Calculated properties

Task: estimate the r²SCAN result for Cl₂HgPb₂S₂ (space group C2/m).
Answer: directionally averaged hole effective mass (harmonic mean) 2.189 m_e

Task: estimate the r²SCAN result for C₄H₁₄Cl₂CoN₂O₆ (space group P2₁/c) (remark: doubtful).
Answer: directionally averaged hole effective mass (harmonic mean) 6.130 m_e

Task: estimate the LDA result for GaAl4B3As8 (space group Cm).
Answer: directionally averaged hole effective mass (harmonic mean) 0.201 m_e

Q: What does HLE17 give for MgHg2Zn3Te6 (space group Pmm2)?
A: The directionally averaged hole effective mass (harmonic mean) is 0.282 m_e.

Task: estimate the r²SCAN result for SnSeO (space group P31) (-1% biaxial strain in the (0001) plane).
Answer: directionally averaged hole effective mass (harmonic mean) 1.358 m_e, total energy per atom referenced to zero strain 0.757 meV atom⁻¹ and half-trace of the in-plane stress tensor (compression negative) -0.356 GPa

Q: What does r2SCAN+D3(BJ) give for C₈H₈N₂O₂ (space group C2/c) (pressure: 3 GPa) (remark: doubtful)?
A: The directionally averaged hole effective mass (harmonic mean) is 2.519 m_e.

Task: estimate the GGA-PBEsol result for Si2CN4 (space group Aea2) (+1% uniaxial strain along [010]) (remark: doubtful).
Answer: directionally averaged hole effective mass (harmonic mean) 2.103 m_e

Q: What does r²SCAN give for ordered Ba₀.₅Sr₀.₅Tl₂Se₂ (space group P2/m)?
A: The directionally averaged hole effective mass (harmonic mean) is 0.346 m_e.

Q: What does vdW-DF2 give for K3Rb3H4F2 (space group C2)?
A: The directionally averaged hole effective mass (harmonic mean) is 1.592 m_e.

Task: estimate the r2SCAN+D3(BJ) result for Sc4Se3Te3 (space group R-3m) (-1.5% biaxial strain in the (0001) plane).
Answer: directionally averaged hole effective mass (harmonic mean) 0.316 m_e, total energy per atom referenced to zero strain 4.368 meV atom⁻¹ and half-trace of the in-plane stress tensor (compression negative) -1.699 GPa

Task: estimate the LAK result for Al3ScO6 (space group R-3) (remark: doubtful).
Answer: directionally averaged hole effective mass (harmonic mean) 3.478 m_e

Task: estimate the rVV10 result for C₈H₈BrNSe₂ (space group P2₁) (pressure: 2 GPa) (remark: doubtful).
Answer: directionally averaged hole effective mass (harmonic mean) 2.248 m_e

Task: estimate the r2SCAN+D3(BJ) result for ClGaS (space group Amm2).
Answer: directionally averaged hole effective mass (harmonic mean) 1.637 m_e

Task: estimate the TASK result for Pb₃S₂Se₄Zn₃ (space group P3m1) (remark: doubtful).
Answer: directionally averaged hole effective mass (harmonic mean) 1.540 m_e

Task: estimate the GGA-PBEsol result for ordered CdBe₂Se₁.₅S₁.₅ (space group P1).
Answer: directionally averaged hole effective mass (harmonic mean) 0.426 m_e

Task: estimate the GGA-PBEsol result for Fr4Mg2Se3S (space group Cm).
Answer: directionally averaged hole effective mass (harmonic mean) 1.263 m_e

Q: What does rev-vdW-DF2 give for YSCl (space group Pmmn) (remark: doubtful: the result may have an error that comes from the set-up or the analysis)?
A: The directionally averaged hole effective mass (harmonic mean) is 0.647 m_e.

Q: What does LDA give for H₁₆Na₂O₁₂S (space group P1̄) (+0.75% biaxial strain parallel to (001)) (remark: doubtful)?
A: The directionally averaged hole effective mass (harmonic mean) is 8.536 m_e.

Task: estimate the r²SCAN result for C6H6BFO2 (space group P21/c) (-1% biaxial strain in the (010) plane).
Answer: directionally averaged hole effective mass (harmonic mean) 3.760 m_e

Task: estimate the GGA-PBEsol result for ordered Mg₀.₅Hg₀.₂₅Zn₀.₂₅S (space group Cm) (in the Cd₂HgZnS₄ lattice).
Answer: directionally averaged hole effective mass (harmonic mean) 0.352 m_e

Q: What does rev-vdW-DF2 give for O₂Se (space group P2₁2₁2₁) (pressure: 2 GPa) (remark: doubtful)?
A: The directionally averaged hole effective mass (harmonic mean) is 3.008 m_e.

Q: What does rev-vdW-DF2 give for S₂Sc₂Te (space group Immm)?
A: The directionally averaged hole effective mass (harmonic mean) is 0.260 m_e, the Voigt–Reuss–Hill shear modulus is 33.08 GPa, the Hill Young's modulus E_H is 82.31 GPa, the Voigt-Reuss-Hill Poisson ratio ν_VRH is 0.244 and the aggregate compressional wave velocity V_P is 5.074 km s⁻¹.

Task: estimate the r²SCAN result for C₂H₇N₃O₂ (space group P1̄) (-2.4% biaxial strain parallel to (010)).
Answer: directionally averaged hole effective mass (harmonic mean) 3.248 m_e

Task: estimate the GGA-PBEsol result for Br₂Li₄O (space group I4/mmm) (-1% biaxial strain parallel to (110)).
Answer: directionally averaged hole effective mass (harmonic mean) 1.562 m_e, total energy per atom referenced to zero strain 0.771 meV atom⁻¹ and half-trace of the in-plane stress tensor (compression negative) -0.829 GPa

Task: estimate the LDA result for ordered Ga₀.₇₅Al₀.₂₅Se₀.₅S₀.₅ (space group P3m1).
Answer: directionally averaged hole effective mass (harmonic mean) 0.452 m_e

Task: estimate the r2SCAN+D3(BJ) result for C₆H₇N₃O₃ (space group P2₁/c) (remark: doubtful).
Answer: directionally averaged hole effective mass (harmonic mean) 5.194 m_e

Q: What does LDA give for Ca₂HfS₄ (space group Pbam)?
A: The directionally averaged hole effective mass (harmonic mean) is 0.653 m_e.

Task: estimate the GGA-PBEsol result for SrPb2SnTe3S (space group Pm) (+2% uniaxial strain along [100], other dimensions held) (remark: doubtful).
Answer: directionally averaged hole effective mass (harmonic mean) 0.135 m_e

Task: estimate the r2SCAN+D3(BJ) result for MoSe₂ (space group P6̄m2) (pressure: 0.5 GPa).
Answer: directionally averaged hole effective mass (harmonic mean) 1.188 m_e and optical transition energy (median) 3.881 eV
In experiments on MoSe2 (P63/mmc), the hole mass is 0.6 m_e (monolayer, 80 K, micro-ARPES).

Task: estimate the GGA-PBEsol result for BaBiFSe₂ (space group P4/nmm) (uniaxially strained by +1% along [110]) (remark: doubtful: two programs disagree under PBEsol).
Answer: directionally averaged hole effective mass (harmonic mean) 0.338 m_e

Task: estimate the mBJ result for Al₃BGaN₅ (space group R3m) (in the InAl₃BN₅ lattice).
Answer: directionally averaged hole effective mass (harmonic mean) 0.749 m_e

Task: estimate the MVS result for C₅H₉NO₃S (space group P1).
Answer: directionally averaged hole effective mass (harmonic mean) 3.314 m_e